We ran WC on NiO (space group R-3m) and found that its G_Hill is 73.66 GPa, its Hill Young's modulus E_H is 198.5 GPa, its elastic stiffness c11 is 341.9 GPa, its elastic stiffness c12 is 169.3 GPa, its elastic stiffness c13 is 176.3 GPa and its elastic stiffness c33 is 249.8 GPa. As measured, NiO (R-3m) has a shear modulus of 90.5 GPa (trigonal, single crystal, 296 K, Hill average from single-crystal constants, ultrasonic pulse) and a Young's modulus of 231.9 GPa (single crystal, 298 K, Voigt-Reuss-Hill average of measured pseudocubic elastic constants).

We ran GGA-PBE on LaFeZn2 (space group P4/mmm) (remark: not the ground state) and found that its net magnetization is 0.5 μ_B/atom.

When RbKGeF6 (space group P3m1) is calculated with GGA-PBE, the average volume per atom is 16 Å³/atom.

We ran PET-OMat-S (machine-learned potential) on Mo3GeSi5 (space group Cm) (remark: without LO-TO splitting) and found that its ω_max(Γ) is 412 cm^-1.

We ran MACE-MPA-0 (machine-learned potential) on Sr2ZrRuO6 (space group I4/m) (remark: without LO-TO splitting) and found that its ω_max(Γ) is 720 cm^-1.

We ran GGA-PBEsol on Zr4CP4 (space group I4/mmm) (biaxial ε_∥ = +1.5%, (001) plane) and found that its lowest ω_opt(Γ) (< 0 if imaginary) is 31.97 cm^-1.

We ran GGA-PBEsol on CuGaSe2 (space group P4/mmm) and found that its average volume per atom is 18 Å³/atom. Experimentally, CuGaSe2 (I-42d) has a volume of 21.76 Å³/atom (293 K, diffraction).

When TiIrSi (space group Pnma) (+2.4% uniaxial strain along [010]) is calculated with GGA-PBEsol, the calculated E_g is 0.0 eV.

When Ga5Al3N8 (space group Cm) (Cm order with 58% unlike pairs) is calculated with PET-MAD-S 1.6 (machine-learned potential), the total energy with respect to the Cm configuration with 50% unlike-atom pairs is -1.768 meV atom⁻¹.

We ran GGA-PBEsol on In7PAs6 (space group R3) (+3% biaxial strain in the (11-20) plane) and found that its average volume per atom is 29 Å³/atom.

When Y2S2Te (space group I4/mmm) (at 2 gigapascals) is calculated with GGA-PBEsol, the a-axis lattice constant is 4.344 Å, the c-axis length is 13.24 Å, the ρ is 4.911 g cm⁻³, the avg. NN distance r_NN is 2.807 Å and the ⟨d⟩ from the Y site to its 4 NNs is 2.611 Å.

We ran optB88-vdW on MnP-type PdGe (space group Pnma) (biaxial ε_∥ = -1%, (010) plane) and found that its calculated E_g is 0.0 eV.

We ran PW91 on ordered Ge0.875Si0.125 (space group Amm2) (shear strain of +4.5% between the [001] and [100] directions) and found that its calculated E_g is 0.0 eV.

We ran GGA-PBE on MoVN2 (space group P4/mmm) (at 2.5 gigapascals) and found that its density of states N(E) averaged over approximately E_F ± 0.2 eV is 0.752 states/eV per atom.

When cubic spinel ZnIn2O4 (ε_[001] = -2.4%, uniaxial) is calculated with GGA-PBE, the ρ is 6.471 g cm⁻³, the avg. NN distance r_NN is 2.090 Å, the shortest Zn–X distance (X in the first shell) is 2.051 Å, the longest center-to-vertex distance in the Zn coordination polyhedron is 2.051 Å and the strain averaged over the two transverse directions is 0.863 %.

When ZrCrN2 (space group P4/mmm) (+2.25% biaxial strain in the (001) plane, other dimensions held) is calculated with GGA-PBEsol, the net magnetization is 0.7 μ_B/atom.

We ran MACE-MPA-0 (machine-learned potential) on Mn2FePtNi12 (space group Pmmm) (-1% biaxial strain in the (010) plane) and found that its average volume per atom is 11 Å³/atom.

We ran LDA on ordered Hf0.25Zr0.75O2 (space group C222) and found that its heat of formation is -3.8 eV/atom.

We ran GGA-PBEsol on ordered Sc0.25Ga0.75N (space group Pm-3m) (biaxial ε_∥ = +1%, (110) plane) and found that its energy relative to the unstrained structure is 2.778 meV atom⁻¹ and its ⟨σ_∥⟩ (tension positive) is 4.628 GPa.

We ran GGA-PBEsol on ordered Sn0.5Ge0.25Si0.25O2 (space group Cmmm) (biaxial ε_∥ = -1.5%, (010) plane) and found that its lowest ω_opt(Γ) (< 0 if imaginary) is 93.35 cm^-1, its average electronic part of the relative permittivity is 4.190 and its long-wavelength index of refraction (isotropic average) is 2.047.

We ran rev-vdW-DF2 on Si3H (space group P-3m1) (biaxial ε_∥ = +2%, (0001) plane) and found that its average volume per atom is 19 Å³/atom.

We ran rev-vdW-DF2 on ordered CdS0.5Se0.25Te0.25 (space group Pmm2) and found that its longest center-to-vertex distance in the Se coordination polyhedron is 2.797 Å.

When Dy2NiAl7 (space group I41md) is calculated with GGA-PBE, the a-axis lattice constant is 5.878 Å and the c-axis length is 21.75 Å.

When Cs4TlNbBr12 (space group R-3m) is calculated with SevenNet-l3i5 (machine-learned potential), the average volume per atom is 41 Å³/atom.